Formula, Space group, Case, Functional, Remark, Result, expt.
Al8AsP3Sb4, R3m, "+3% uniaxial strain along [11-20], other dimensions held", HSE06@PBE, -, calculated E_gap 0.82 eV, -
NaAs, P4/mmm, -, DFT-PBEsol, -, density of states within about 0.2 eV of the Fermi energy 0.293 states/eV per atom; ⟨v_F⟩ 11.10 10⁵ m/s, -
ordered Ga0.5Al0.5As0.25P0.75, Fmm2, -, PBE+D3(BJ), -, volume 21.1 Å³ per atom, -
ordered PdTe0.5Se0.5S, Pc, -, hybrid DFT (HSE06), -, calculated E_gap 1.14 eV, -
LaNi2P2, I4/mmm, -, DFT-PBE, -, density of states within about 0.2 eV of the Fermi energy 0.388 states/eV per atom; Drude plasma energy ħω_p averaged over directions 3.928 eV; free-carrier plasma energy in the ab plane 3.731 eV; Drude ħω_p (c-axis component) 4.296 eV; directionally averaged resistivity–mean free path product 15.55 10⁻¹⁶ Ω m²; ρλ figure of merit for basal-plane transport 17.39 10⁻¹⁶ Ω m², -
WMo3S5Se3, Pm, +2% uniaxial strain along [010], PBE+D3(BJ), -, cell parameter a 5.510 angstrom; b lattice parameter 3.262 angstrom; c-axis length 12.37 angstrom; calculated density 6.489 g/cm^3; mean nearest-neighbor separation 2.428 angstrom; shortest S–neighbor distance in the first coordination shell 2.389 angstrom, -
sellaite (magnesium fluoride), -, -, DFT-PBE, -, volume 11.3 Å³ per atom, volume = 10.88 Å³/atom (diffraction)
TaNbS5, Cm, -, DFT (LDA), -, electron band mass 0.58 m₀, -
Si5C3, P-43m, -, DFT-PBEsol, -, ΔH_f 0.16 eV atom⁻¹, -
Hg2Zn3S4Se, Imm2, +4.5% shear strain between [100] and [010], Stillinger-Weber (force field), -, strain energy 2.607 meV atom⁻¹; shear stress 0.833 GPa, -
MoSSe, -, "2D form, biaxially strained in plane by +1%", GFN1-xTB (tight binding), -, calculated smallest direct gap 1.265 eV, -
NiCoO2, R-3m, on the lattice of PtCoO2, DFT-PBEsol, doubtful, density of states within about 0.2 eV of the Fermi energy 0.779 states/eV per atom; spin polarisation near the Fermi level -7.71 %, -